Crystal; Space group; Case; Functional; Remark; Result; experiment
In2BSb3; Imm2; -; r²SCAN+D4; -; density of states within about 0.2 eV of the Fermi energy 0.046 states/eV per atom; -
tetragonal RbCuMnN2; P-4m2; at a pressure of 1.5 GPa; LDA; -; "density of states within about 0.2 eV of the Fermi energy 0.601 states/eV per atom; spin polarisation in the vicinity of the Fermi level 26.86 %; largest local magnetic moment (spin contribution) 2.556 μ_B"; -
layered perovskite Sr2MoO4; -; -; WC; -; density of states within about 0.2 eV of the Fermi energy 0.355 states/eV per atom; -
tetragonal Pb2SnNbO6; P4/mmm; -; AM05; -; density of states within about 0.2 eV of the Fermi energy 0.300 states/eV per atom; -
monoclinic Ag2Cu3InSn2; Pm; under +3% shear between [001] and [010]; r2SCAN; -; "density of states within about 0.2 eV of the Fermi energy 0.318 states/eV per atom; strain-induced change in total energy 1.367 meV/atom; shear stress component 0.829 GPa"; -
rhombohedral Zr2MnCoSe2; R3m; -2% isotropic strain within the (0001) plane; PBE; doubtful; density of states within about 0.2 eV of the Fermi energy 0.047 states/eV per atom; -
Hf2Ti3N5; R-3m; -1% biaxial strain in the (0001) plane; PBE; -; "density of states within about 0.2 eV of the Fermi energy 0.414 states/eV per atom; strain-induced change in total energy 3.288 meV/atom; mean in-plane normal stress in the tension-positive convention -4.971 GPa"; -
theta-dinickel silicide; -; -; vdW-DF-cx; -; density of states within about 0.2 eV of the Fermi energy 0.570 states/eV per atom; -
AuAg4; R-3m; -; PW91; -; density of states within about 0.2 eV of the Fermi energy 0.271 states/eV per atom; -
rhombohedral Sn2GeSi2; R3m; -1% isotropic strain within the (0001) plane; LDA; -; "density of states within about 0.2 eV of the Fermi energy 0.028 states/eV per atom; strain-induced change in total energy 2.503 meV/atom; mean in-plane normal stress in the tension-positive convention -1.617 GPa"; -
hexagonal MoVN2; P-6m2; -; rSCAN; -; "density of states within about 0.2 eV of the Fermi energy 0.416 states/eV per atom; Fermi velocity averaged over the Fermi surface 3.643 10⁵ m/s"; -
epsilon-FeSi-type nickel monosilicide; -; -; r²SCAN+rVV10; -; density of states within about 0.2 eV of the Fermi energy 0.310 states/eV per atom; -
orthorhombic SrCaTa2O6; Imm2; -3.6% isotropic strain within the (001) plane; LAK; -; density of states within about 0.2 eV of the Fermi energy 0.285 states/eV per atom; -
cubic Cu3AsS4; P-43m; cell parameters taken from Cu3TaS4; PBE; doubtful; density of states within about 0.2 eV of the Fermi energy 0.632 states/eV per atom; -
cubic SnGe; F-43m; uniaxially strained by -0.5% along [111]; PBE; -; "density of states within about 0.2 eV of the Fermi energy 0.057 states/eV per atom; strain-induced change in total energy 0.196 meV/atom; tension-positive uniaxial stress -0.387 GPa"; -
rhombohedral HfTiSi2; R-3m; -; TPSS; -; "density of states within about 0.2 eV of the Fermi energy 0.243 states/eV per atom; Fermi velocity averaged over the Fermi surface 3.995 10⁵ m/s"; -
hafnium indium carbide MAX phase; P6_3/mmc; -; PBE; -; density of states within about 0.2 eV of the Fermi energy 0.251 states/eV per atom; -
orthorhombic WTi3Si4; Pmm2; uniaxially strained by -1.5% along [001]; optB88-vdW; -; density of states within about 0.2 eV of the Fermi energy 0.500 states/eV per atom; -
L21 Ni2ZnGe; -; -; LDA; -; "density of states within about 0.2 eV of the Fermi energy 0.453 states/eV per atom; Fermi velocity averaged over the Fermi surface 6.666 10⁵ m/s; G_VRH 43.73 GPa; polycrystalline Young's modulus (Hill) 122.0 GPa; elastic stiffness constant C11 212.5 GPa; elastic stiffness constant C12 184.6 GPa"; -
rhombohedral PtMn; R-3m; -; r2SCAN; not the ground state; "density of states within about 0.2 eV of the Fermi energy 0.680 states/eV per atom; Fermi velocity averaged over the Fermi surface 5.160 10⁵ m/s; spin polarisation in the vicinity of the Fermi level -54.62 %; G_VRH 57.91 GPa; polycrystalline Young's modulus (Hill) 155.8 GPa; largest local magnetic moment (spin contribution) 3.931 μ_B"; PtMn (P4/mmm): ordered moment = 4.3 μB (powder, for Mn, 295 K, neutron diffraction)
cubic NiBe3; Pm-3m; -; PBE; -; "density of states within about 0.2 eV of the Fermi energy 0.317 states/eV per atom; Fermi velocity averaged over the Fermi surface 8.252 10⁵ m/s"; -
orthorhombic Sn2Si3; Imm2; -0.5% isotropic strain within the (100) plane; PBEsol; -; "density of states within about 0.2 eV of the Fermi energy 0.051 states/eV per atom; strain-induced change in total energy 0.550 meV/atom; mean in-plane normal stress in the tension-positive convention -0.715 GPa"; -
α-zirconium; -; -; rSCAN; -; density of states within about 0.2 eV of the Fermi energy 0.822 states/eV per atom; -
tetragonal SrNiSnH; P4/nmm; -; LDA; -; density of states within about 0.2 eV of the Fermi energy 0.352 states/eV per atom; -